Calculated properties

Q: What does rigid-ion Morse (force field) give for ilmenite-type zinc metastannate?
A: The V/N is 11.2 Å^3/atom.

Task: estimate the DFT (LDA) result for a TiSiN$_{2}$O(010) slab (space group Cc) (11.6 Å thin film).
Answer: IP 5.52 eV

Task: estimate the DFT (PBE) result for LaMnSi (space group P4/nmm).
Answer: a-axis length 4.009 Å and lattice parameter c 7.801 Å
As measured, it has a = 4.181 Å.

Q: What does DFT (PBEsol) give for CoMnBa$_{2}$O$_{6}$ (space group P-3m1) (remark: doubtful)?
A: The heat of formation is -2.19 eV/atom.

Task: estimate the optB88-vdW result for an AlGaO$_{3}$(10-11) slab (space group R-3) (16.1 Å thin film).
Answer: electron affinity (EA) 4.52 eV

Task: estimate the WC result for WHfO$_{4}$ (space group Cmmm).
Answer: DOS within ~0.4 eV of E$_{F}$ 0.637 states/eV per atom

Task: estimate the DFT (PBEsol) result for the (110) surface of Rb3BrI2 (space group P4/mmm) (6.0 Å film).
Answer: surface formation energy 0.14 J m-2

Task: estimate the DFT (PBEsol) result for a substitutional lead impurity at the lithium site (site 2 of 3) in NbLi$_{5}$O$_{5}$ (space group C2/m) (site fraction 1/15).
Answer: a-axis length 9.879 Å, b-axis length 4.049 Å, lattice parameter c 5.907 Å, mean dopant-site bond length (CN = 5) 2.437 Å and relative change in volume per atom 3.570 %

Task: estimate the DFT (PBE) result for Mg2SnSiN4 (space group I-4) (remark: without LO-TO splitting).
Answer: highest Γ-point phonon frequency 749 cm⁻¹

Q: What does PBE+D3(BJ) give for ordered In$_{0.5}$Ga$_{0.5}$Se (space group P-3m1)?
A: The heat of formation is -0.49 eV/atom.

Task: estimate the PET-OMAD-S (machine-learned potential) result for Ga$_{3}$AlIn$_{8}$P$_{12}$ (space group P1).
Answer: V/N 23.6 Å^3/atom

Q: What does DFT (LDA) give for an ordered Sc$_{0.75}$Ga$_{0.25}$N(100) slab (space group I4/mmm) (6.7 Å thin film)?
A: The electron affinity (EA) is 3.33 eV.